Ti3MoAl2 (P-3m1), uniaxial strain ε = -1.5% along [0001] by PBEsol -> atomic volume 15.5 Å³/atom
MoTlCl6 (Fm-3m) by WC -> atomic volume 40.7 Å³/atom
FeCoAs (P-62m) by TM -> atomic volume 11.9 Å³/atom
Ti (R-3m), -1.6% uniaxial strain along [1-100] by r2SCAN -> atomic volume 17.3 Å³/atom [measured: unstrained Ti (P63/mmc): volume = 17.64 Å³/atom (diffraction)]
YTaN2O (P3221) by MACE-MPA-0 (machine-learned potential) -> atomic volume 12.7 Å³/atom
Fe3Pt4Ga (Pmmm) by r2SCAN -> atomic volume 14.1 Å³/atom
ZnY2SnN4 (I-42m) by vdW-DF -> atomic volume 17.0 Å³/atom
Hf6Co4Cu5Au (Amm2), P = 16 GPa by r2SCAN -> atomic volume 14.2 Å³/atom
orthorhombic Ti3Sn, (001) in-plane biaxial strain of -1.5% by vdW-DF-cx -> atomic volume 17.2 Å³/atom
PtNi7 (P-6m2) by MEAM (force field) -> atomic volume 11.5 Å³/atom
AlPSSe3 (P1) by MACE-MPA-0+D3(BJ) (machine-learned potential) -> atomic volume 24.5 Å³/atom
AgBGeS4 (I-4) by PBEsol+D3(BJ) -> atomic volume 18.8 Å³/atom
VFe2Pt2 (C2/m), uniaxial strain ε = -2% along [010] by PET-OMat-S (machine-learned potential) -> atomic volume 13.6 Å³/atom
Bi2CN2O2 (P-3m1) by WC -> atomic volume 15.5 Å³/atom
Ag2SbGaTe4 (C2) by HSE06 -> atomic volume 34.1 Å³/atom
Mg2AgF5 (Cmcm), +2% biaxial strain in the (001) plane by SevenNet-l3i5 (machine-learned potential) -> atomic volume 13.4 Å³/atom